Calculated properties

ordered Ge₀.₅Si₀.₅O₂ (I4̄, No. 82) by HSE06@PBE → theoretical smallest direct gap 6.774 eV
Cs2Bi2Fe2O7 (P-3m1) by PBE+U → E_form -1.7 eV atom⁻¹
TiO₂ (P3₂21, No. 154), +2.4% biaxial strain in the (0001) plane by HSE03 → theoretical smallest direct gap 4.611 eV; vs experiment: unstrained TiO2 (anatase, I41/amd): smallest direct gap = 3.98 eV (experiment quoted from earlier work)
TiFe₆Ge₆ (P6/mmm, No. 191) by PBE → volume 14 A^3/atom; vs experiment: volume = 13.37 Å³/atom (diffraction)
CoNiSi4 (P4/nmm) by PBE → E_form -0.4 eV atom⁻¹
h-BN, +2.4% biaxial strain in the (0001) plane by LDA → E(ε) − E(0) 33.50 meV/atom, mean in-plane stress σ∥ (positive = tensile) 24.13 GPa
1T-SnS₂, +1% uniaxial strain along [1-100], other dimensions held by LDA → theoretical E_gap 1.0 eV; vs experiment: SnS2 (P-3m1): band gap = 2.1 eV (n-type)
NbAlN (P4/nmm, No. 129) by BLYP → density of states N(E) averaged over approximately EF ± 0.2 eV 0.381 states/eV per atom
PbSnP₂ (R3m, No. 160) by LDA → harmonic average of the effective mass of holes over crystal directions 0.383 mₑ
zinc blende ZnO, -1.5% biaxial strain in the (110) plane by WC → volume 12 A^3/atom; vs experiment: unstrained ZnO (P63mc): volume = 11.80 Å³/atom (diffraction)
KBiGe2P4 (I-4) by PBE → theoretical E_gap 0.3 eV
Pt2Si (I4/mmm), +2.4% biaxial strain in the (110) plane by WC → density of states N(E) averaged over approximately EF ± 0.2 eV 0.261 states/eV per atom, mean magnitude of the group velocity on the Fermi surface 10.35 10⁵ m/s